DFT results

Formula	Space group	System	experimental value	Method	Remark	Result
RuSn2	I4/mcm	-	volume 19.37 Å³/atom (diffraction)	PET-OMat-S (machine-learned potential)	-	atomic volume 20.1 Å³/atom
NbP	P-6m2, #187	(11-20) surface, t_film = 6.6 Å	-	PBEsol+SOC	-	D(E) averaged from about 0.2 eV below to about 0.2 eV above E_F 0.671 states/eV per atom
CdMg3ZnO5	Cm	-	-	DFT (PBE)	-	formation energy referenced to the Cm phases of CdZn4O5 and CdMg4O5 -5.401 meV atom⁻¹
AuMgNa4	I422, #97	neutral vacancy on the Au sublattice (V_Au), 24 atoms/cell	-	DFT (PBEsol)	-	maximum displacement of a host atom from its unrelaxed position 0.096 Å
YAgF4	R-3m	-	-	DFT-LDA	doubtful	directionally averaged hole effective mass (harmonic mean) 4.149 m₀
Hf3S5Se	Cm	sheet, 1 layer	bulk Hf3S5Se (alloy, P-3m1): band gap 1.73 eV (300 K, optical absorption edge)	optB88-vdW	-	calculated E_g^dir 1.224 eV
orthorhombic InLiSe2	-	(010) surface, t_film = 12.8 Å	-	r2SCAN+rVV10	-	E_surf 0.53 J m⁻²
AlPtCo2	Pmmm, #47	-	-	revPBE	doubtful: it includes the strain energy of another functional's geometry	formation energy -0.24 eV per atom
CaIn2	P63/mmc	Sc substituting for Ca, 1 in 12	-	SCAN	-	D(E) averaged from about 0.4 eV below to about 0.4 eV above E_F 0.222 states/eV per atom
cubic Laves phase Zn2Hf	-	substitutional Ti on the Hf site (Ti_Hf), 1 out of 8	-	vdW-DF-cx	doubtful	D(E) averaged from about 0.4 eV below to about 0.4 eV above E_F 0.907 states/eV per atom
3R-MoS2	-	2D slab, 1-layer-thick film	MoS2 (2H monolayer, P63/mmc): ionisation energy 6.02 eV (monolayer, UPS)	HSE06@PBE	-	ionisation energy 6.13 eV
ZrPI	P3m1, #156	2D slab, 2L	-	PBE+D3(BJ)	-	calculated E_g^dir 0.813 eV